Computed values

We ran HSE on Nb2Ni3Si4 (P-3m1, No. 164) and found that its density of states within about 0.2 eV of the Fermi energy is 0.235 states/eV per atom.

In the lab, C18H4F4N4S4 (P-1) at ambient pressure shows a volume of 12.15 Å³/atom (93 K, diffraction). When C18H4F4N4S4 (P-1) (at 1.5 GPa) is calculated with rVV10, the volume is 11 Å³ per atom.

We ran GGA-PBEsol on Li3VSe4 (Imm2, No. 44) and found that its density of states within about 0.4 eV of the Fermi energy is 0.193 states/eV per atom, its spin polarization near E_F is -15.54 % and its largest on-site spin moment is 0.581 μ_B.

When Y3Zn2Ga (P-3m1, No. 164) (+1.6% biaxial strain in the (0001) plane) is calculated with SevenNet-0 (machine-learned potential), the volume is 23 Å³ per atom.

When Y3Ga3In2N8 (P2/m) is calculated with LAK, the theoretical direct gap E_g,dir is 2.059 eV.

When CsCl-type RhIn (Pm-3m) (-0.5% biaxial strain in the (110) plane) is calculated with r²SCAN, the density is 10.99 g/cm3, the mean distance to the closest neighbouring atom is 2.765 Å, the min. Rh–1NN distance is 2.765 Å, the longest Rh bond length in the first coordination shell is 2.785 Å and the strain along the (110) plane normal is 0.553 %.

When In2MnZnF6 (Fm-3m, No. 225) is calculated with r²SCAN, the m_L (most magnetic element) is 0.001 μ_B, the Hill-averaged Poisson ratio is 0.370, the longitudinal sound speed in the polycrystalline material is 4.569 km s⁻¹, the transverse acoustic velocity v_T in polycrystalline form is 2.075 km s⁻¹ and the Θ_D (elastic) is 285.4 K.

We ran HSE on Pb3MoO6 (C2/m, No. 12) and found that its theoretical direct gap E_g,dir is 1.990 eV and its directionally averaged hole effective mass (harmonic mean) is 0.577 m_0.

We ran rSCAN on Li2FeAlO4 (Pmn21) and found that its volume is 10 Å³ per atom.

When Ga3Al3N4As2 (P3m1, No. 156) (on the lattice of Ga3Al3N4P2) is calculated with r²SCAN, the mean distance to the closest neighbouring atom is 1.997 Å and the avg. NN distance at the As site (4 neighbors) is 2.304 Å.

We ran DFT-LDA on ZrRuCoAl (F-43m) and found that its volume is 14 Å³ per atom.

When La8Cu2Ag (C2/m, No. 12) (-2.4% biaxial strain in the (010) plane, other dimensions held) is calculated with PET-OMat-S (machine-learned potential), the strain energy per atom is 8.931 meV per atom and the average in-plane stress (tensile positive) is -2.011 GPa.